Computed values

| compound | space group | theory | remark | calculated Eg [eV] | measured |
|---|---|---|---|---|---|
| B2BeS4 | Pc | HSEsol | - | 3.6 | - |
| B2K3O6Y | Pnnm | DFT-HSE06 | - | 4.9 | - |
| Cu3KTe2 | C2/m | DFT-HSE06 | - | 1.2 | - |
| CsCuHgSe2 | I-4m2 | DFT-HSE06 | - | 1.4 | - |
| As2CdRb4 | R-3m | GW (G0W0 from r2SCAN) | - | 1.6 | - |
| Al2MnNiO6 | R3 | r2SCAN+U | - | 1.7 | - |
| MgP2PbSe6 | R3 | DFT-HSE06 | - | 2.5 | - |
| Sr2NdFeO5 | Ima2 | r2SCAN+U | 4f levels left out | 2.9 | - |
| AuBiCs | Imma | DFT-HSE06 | - | 0.0 | - |
| O6RhSbSr2 | P21/c | DFT-HSE06 | - | 2.1 | - |
| RbSc2F7 | I4/mmm | DFT-HSE06 | - | 7.8 | - |
| BiKO2 | P2/c | DFT-HSE06 | - | 2.4 | - |
| Br6Cs2ScTl | Fm-3m | DFT-HSE06 | - | 3.9 | - |
| BaTe2 | C2/c | DFT-r2SCAN | - | 0.6 | - |
| S3Sc2 | Pbcn | r2SCAN+rVV10 | - | 1.6 | S3Sc2 (Fddd): band gap 2.8 eV |
| BiCuOS | P4/nmm | r2SCANh | - | 1.4 | band gap 1.07 eV (powder, infrared diffuse reflectance) |
| BLaPt | P213 | DFT-r2SCAN | - | 0.0 | - |
| CdPRb | P-6m2 | DD-RSH-CAM with spin-orbit coupling | - | 1.0 | - |
| Cs3LaBi2 | Ibam | DFT-HSE06 | - | 1.0 | - |
| BiCuOSe2Sr | P21/m | r2SCAN+rVV10 | - | 1.3 | - |
| Bi2Hg2Te3 | P-3m1 | DFT-HSE06 | - | 0.0 | - |
| Al2PS6Tl | I4/mcm | DFT-HSE06 | - | 2.8 | - |
| Pt3Sb4Zr3 | I-43d | DFT-PBE | - | 0.8 | - |
| YAP (AlO3Y) | - | an optimally tuned hybrid with spin-orbit coupling | - | 8.4 | - |